Simulation summary

PBEsol+U gives Rb2MnCl6 (Fm-3m) (spin arrangement: tetrahedral) a computed band gap of 0.71 eV.
HSE predicts that Ba4Hf3O10 (I4/mmm) (under uniaxial strain of -3% in the [001] direction, other dimensions fixed) has a computed band gap of 5.08 eV.
LC-ωPBE gives Sr2SnO4 (P42/ncm) (under biaxial strain of +1.2% in the (001) plane) a computed band gap of 9.95 eV. Measurements on unstrained Sr2SnO4 (Cmce) find an optical gap of 4.6 eV (roughly, at an unstated temperature, by optical absorption).
GW (G0W0 from PBE) predicts that CaCd2P2 (P-3m1) has a computed band gap of 1.53 eV. In experiments on it, the band gap is 1.58 eV (powder, photoluminescence).